Q: What does HSE06 hybrid DFT give for Sc2FeRuIn2 (Amm2, No. 38)?
A: The volume is 17.7 Å³/atom.

Q: What does HSE12s give for stannite Ag2ZnGeSe4?
A: The volume is 25.2 Å³/atom.

Task: estimate the HSE06 hybrid DFT result for K2NaCaF6 (Fm-3m, No. 225) (pressure: 6 GPa).
Answer: volume 15.2 Å³/atom

Q: What does rev-vdW-DF2 give for Si5GeSn4 (R3m, No. 160)?
A: The volume is 26.9 Å³/atom.

As measured, Ti6O (P-31m) has a volume of 15.43 Å³/atom (diffraction).
Q: What does DFT-LDA give for Ti6O (P-31m)?
A: The volume is 14.4 Å³/atom.

Q: What does HSE06 hybrid DFT give for Sc2Pd2HgAu (Amm2, No. 38)?
A: The volume is 18.1 Å³/atom.

Q: What does r2SCAN+D3(BJ) give for NaGaSe2 (I-42d)?
A: The volume is 25.7 Å³/atom.

Q: What does MACE-MPA-0 (machine-learned potential) give for MgCdZnO3 (P-3m1, No. 164)?
A: The volume is 11.1 Å³/atom.

Task: estimate the r2SCAN+D3(BJ)-ATM result for LiIrO2 (P-3m1, No. 164).
Answer: volume 10.2 Å³/atom

Q: What does rigid-ion Morse (force field) give for Zn6TiO8 (Fm-3m)?
A: The volume is 9.9 Å³/atom.

Task: estimate the GGA-PBEsol result for Cs2BaMgI2Br4 (I4/mmm, No. 139).
Answer: volume 40.7 Å³/atom

Q: What does GGA-PBEsol give for TiAs (P6_3/mmc, No. 194)?
A: The volume is 16.8 Å³/atom.

Task: estimate the GGA-PBEsol result for HgSc4As4Se (R3m) (+1.5% uniaxial strain along [11-20]).
Answer: volume 27.8 Å³/atom

Q: What does r2SCAN meta-GGA give for SnGe (Cmc21)?
A: The volume is 28.0 Å³/atom.

Q: What does PET-MAD-S 1.6 (machine-learned potential) give for Zr6Ti4CuAg (I4/mmm, No. 139)?
A: The volume is 19.9 Å³/atom.

Q: What does HSE06 hybrid DFT give for RbNaAu2SeS (Amm2, No. 38)?
A: The volume is 30.5 Å³/atom.

Q: What does r2SCAN meta-GGA give for BaAgF6 (R-3m)?
A: The volume is 14.8 Å³/atom.

Q: What does DFT-LDA give for AlNiCu2 (Pmm2)?
A: The volume is 11.3 Å³/atom.

Task: estimate the SOGGA result for Cu2AgSn2 (P-3m1, No. 164).
Answer: volume 18.1 Å³/atom

Experimentally, AgCl (Fm-3m) has a volume of 21.33 Å³/atom (diffraction).
Q: What does DFT-LDA give for rock-salt AgCl (Fm-3m)?
A: The volume is 19.2 Å³/atom.

Q: What does r2SCAN+D3(BJ) give for YHBr2 (P6_3/mmc, No. 194) (+2.4% (0001) biaxial strain)?
A: The volume is 22.9 Å³/atom.

Q: What does HSE06 hybrid DFT give for Hf2SnGeO8 (Cmm2, No. 35)?
A: The volume is 11.6 Å³/atom.

Q: What does DFT-LDA give for BaSrZr2O6 (Imm2)?
A: The volume is 13.9 Å³/atom.

Experimentally, unstrained ZnO (P63mc) has a volume of 11.90 Å³/atom (293 K, diffraction).
Task: estimate the HSE06 hybrid DFT result for rock-salt ZnO (Fm-3m, No. 225) (ε_[001] = +0.5%, uniaxial).
Answer: volume 9.8 Å³/atom